Within r²SCAN, LaO(NO3) in Pmmn is found to have a volume per atom of 13 Å3/atom.
Y₄Rh₄Ge₃ in C2/c was studied in r²SCAN, where its volume per atom equals 19 Å3/atom.
Within r²SCAN, NaBe₂InF₈ in C2/m is found to have a volume per atom of 13 Å3/atom.
Within r2SCAN+U, CrMoO₄ in I4₁md is found to have a volume per atom of 11 Å3/atom.
NaGeAsO₅ in C2/c was studied in r²SCAN, where its volume per atom equals 11 Å3/atom.
Within r²SCAN, Sc3Cu8Zn in R3m is found to have a volume per atom of 14 Å3/atom.
Within r2SCAN+rVV10, RhTeI in P21/m is found to have a volume per atom of 28 Å3/atom.
Within r2SCAN+rVV10, KFeSeS in C2 is found to have a volume per atom of 26 Å3/atom.
Within r²SCAN, CuAu2Zn3 in Cmmm is found to have a volume per atom of 15 Å3/atom.
Within r2SCAN+U, Ni15Ti4O24 in P-3m1 is found to have a volume per atom of 10 Å3/atom.
Nb₂Ni₇ in C2/m was studied in r²SCAN, where its volume per atom equals 12 Å3/atom.
NpNiSi₃ in I4mm was studied in r²SCAN, where its volume per atom equals 16 Å3/atom.
K₃Ag₃As₂ in R3̄m was studied in r2SCAN+rVV10, where its volume per atom equals 27 Å3/atom. Experiment gives it a volume of 27.64 Å³/atom (diffraction).
BaCa₂(PO₄)₂ in R3̄ was studied in r²SCAN, where its volume per atom equals 13 Å3/atom.
Within r²SCAN, TaAu3Zn2 in P4/mmm is found to have a volume per atom of 16 Å3/atom.
Y2Ni4PdGa3 in P-4m2 was studied in r²SCAN, where its volume per atom equals 16 Å3/atom.
Sc₃HfZr in C2/m was studied in r²SCAN, where its volume per atom equals 24 Å3/atom.
Within r²SCAN, V₂WO₈ in Cm is found to have a volume per atom of 13 Å3/atom.
PtCu₈Au₂ in Immm was studied in r²SCAN, where its volume per atom equals 14 Å3/atom.
Within r²SCAN, La₂AgAu₄Al₃ in P4̄m2 is found to have a volume per atom of 21 Å3/atom.
CrAu₈Al₂ in C2/m was studied in r²SCAN, where its volume per atom equals 17 Å3/atom.
CuNiI₄ in C2 was studied in r2SCAN+U+rVV10, where its volume per atom equals 34 Å3/atom.
Mn₄FeGe₃ in P3̄1m was studied in r²SCAN, where its volume per atom equals 14 Å3/atom.
WMoRh6 in P-6m2 was studied in r²SCAN, where its volume per atom equals 14 Å3/atom.
CaTiPt₂Zn in I4̄m2 was studied in r²SCAN, where its volume per atom equals 19 Å3/atom.
KInCl2 in P4/mmm was studied in r2SCAN+rVV10, where its volume per atom equals 31 Å3/atom.
AsPS₃ in Ima2 was studied in r2SCAN+rVV10, where its volume per atom equals 34 Å3/atom.
Ca2CuAu4Al3 in P-4m2 was studied in r²SCAN, where its volume per atom equals 20 Å3/atom.
NaCu2H3S2O10 in C2/m was studied in r²SCAN, where its volume per atom equals 10 Å3/atom.
NiTi(PO4)2 in P21/m was studied in r2SCAN+U, where its volume per atom equals 11 Å3/atom.
Within r2SCAN+U, CoPtTeO6 in P42nm is found to have a volume per atom of 11 Å3/atom.
Ba₅AsI₅ in C2/m was studied in r2SCAN+rVV10, where its volume per atom equals 44 Å3/atom.